Computed values

BaZn (R-3m) was studied in LDA, where its density of states N(E) averaged over approximately EF ± 0.4 eV equals 0.805 states/eV per atom.
Within PBEsol, cadmoselite (cadmium selenide) (-3% (0001) biaxial strain, out-of-plane dimension fixed) is found to have a nearest-neighbor distance averaged over all atoms of 2.584 Å, a shortest Cd–neighbor distance in the first coordination shell of 2.584 Å and a maximum first-shell bond length around cadmium of 2.588 Å.
InAlPAs (P3m1) (+0.75% biaxial strain parallel to (0001)) was studied in PBEsol, where its C33 equals 136.4 GPa, its C44 equals 28.02 GPa, its E_strain equals 1.181 meV atom⁻¹, its avg. in-plane stress (+ = tension) equals 1.100 GPa, its Poisson's ratio from the Hill-averaged bulk and shear moduli equals 0.280 and its longitudinal acoustic velocity (polycrystalline average) equals 5.140 km s⁻¹.
Experimentally, unstrained ZnSe (zincblende, F-43m) has a highest zone-centre phonon of 207 cm⁻¹ (Raman scattering). Within PBEsol, zinc-blende ZnSe (F-43m) (-1% uniaxial strain along [001]) (remark: without LO-TO splitting) is found to have a highest phonon wavenumber at q = 0 (without LO–TO splitting) of 211 cm^-1.
Measurements on CaTl (Pm-3m) find a volume of 28.47 Å³/atom (diffraction). CsCl-type CaTl was studied in PBE, where its average volume per atom equals 29.9 A^3/atom.
antifluorite Mg2Ge (Fm-3m) was studied in PBEsol, where its average volume per atom equals 21.4 A^3/atom.
When unstrained NbN (phase not stated) is measured, the resistivity is 60 μΩ cm (300 K, prepared by powder nitridation). δ′-niobium nitride (P63/mmc) (+1% biaxial strain parallel to (0001)) was studied in PBEsol, where its room-temperature resistivity equals 15.0 μΩ-cm.
Within PBEsol, SbAlP2 (P3m1) is found to have a theoretical E_gap of 0.00 eV.
BeZnTe2 (beryllium zinc telluride) (P-4m2) was studied in PBEsol, where its theoretical E_gap equals 1.61 eV.
ordered Si0.5Ge0.5 (P-6m2) (+1.2% biaxial strain parallel to (0001)) was studied in LDA, where its average volume per atom equals 21.0 A^3/atom.
Measurements on unstrained BaTe (Fm-3m) find a volume of 42.62 Å³/atom (diffraction). Within PBE+D3(BJ), rock-salt BaTe (Fm-3m) (-1% biaxial strain in the (110) plane) is found to have an average volume per atom of 41.9 A^3/atom.
ordered BeSe0.5S0.5 (P-4m2) was studied in LDA, where its theoretical E_gap equals 2.24 eV.